We ran PBE+D3(BJ) on a sheet of Hf3TiSSe7 [Cm] (2 layers) and found that its electron affinity is 5.23 eV.

When a sheet of ordered InTe₀.₅Se₀.₅ [R3m] (1 layer) is calculated with PBE+D3(BJ) (remark: doubtful), the electron affinity is 4.46 eV.

When ordered Sn₀.₂₅Ge₀.₇₅(112̄0) [P3m1] (4.2 Å film, hydrogen-capped) is calculated with LDA, the electron affinity is 2.85 eV.

When Ga₃PAs₂(101̄0) [P6₃mc] (3.4 Å film) is calculated with r2SCAN+D3(BJ), the electron affinity is 3.34 eV.

When a sheet of ordered GaSe₀.₅S₀.₅ [R3m] (1 layer) is calculated with LDA (remark: doubtful), the electron affinity is 4.33 eV.

We ran r2SCAN on the (110) surface of BaSrBiCl [P4/mmm] (13.2 Å film) and found that its electron affinity is 2.66 eV.

When a (110) film of SrF₂ (strontium fluoride) (about 8 Å thick) is calculated with PBEsol, the electron affinity is 0.93 eV.

When the (100) surface of chalcostibite CuSbS2 [Pnma] (15.0 Å film) is calculated with PBEsol, the electron affinity is 4.88 eV. When CuSbS2 (Pnma) is measured, the electron affinity is 3.43 eV (XPS).

When Al₂NP(112̄0) [P3m1] (5.2 Å film) is calculated with r2SCAN, the electron affinity is 3.70 eV.

We ran PBEsol on the (110) surface of zinc-blende GaP [F-43m] (5.8 Å film) and found that its electron affinity is 5.00 eV. Experiment gives the (110) surface of GaP (F-43m) an electron affinity of 3.74 eV ((110) face, photoemission ionisation energy less the band gap).

We ran r2SCAN+D3(BJ) on a sheet of ordered GaTe₀.₂₅Se₀.₂₅S₀.₅ [Cm] (1 layer) (remark: doubtful) and found that its electron affinity is 3.90 eV.

We ran LDA on a sheet of BiSbSe3 [C2/m] (1 layer) and found that its electron affinity is 5.15 eV.